Computed values

Calculations on ordered Cd0.8Zn0.2O (I4/m) with PBE yield a volume of 13.0 Å³ per atom.
With PBEsol, we obtain for ordered In0.4Ga0.6As (R3m) (+1% biaxial strain in the (0001) plane) a strain normal to the (0001) plane of -0.525 %.
With PBEsol, we obtain for SrHfO3 (Cmcm) a calculated smallest direct gap of 3.981 eV. As measured, SrHfO3 (Pnma) has a band gap of 6.1 eV (film, spectroscopic ellipsometry).
Calculations on CaAl2ZrO6 (P4/mmm) (on the lattice of SrAl2ZrO6) with PBEsol yield a hole mass (harmonic mean over directions) of 0.777 m_e.
Calculations on ordered InP0.25Sb0.75 (Pmm2) with r2SCAN yield a shear modulus (Hill average) of 24.73 GPa, a Young's modulus (Hill average) of 63.31 GPa, a Poisson's ratio (Hill average) of 0.280, a Vickers hardness (empirical estimate) of 3.733 GPa, a longitudinal speed of sound in a polycrystal of 3.857 km/s and a transverse speed of sound in a polycrystal of 2.132 km/s.
Calculations on HfZrO3S (Pmm2) with vdW-DF-C09 yield a formation energy of -3.10 eV per atom.
With PET-OMat-S (machine-learned potential), we obtain for TiCuAl2 (R3m) a formation energy of -0.09 eV per atom.
With LAK, we obtain for a nanosheet of WTe2 (remark: without LO-TO splitting) a highest zone-center phonon frequency of 241 cm⁻¹.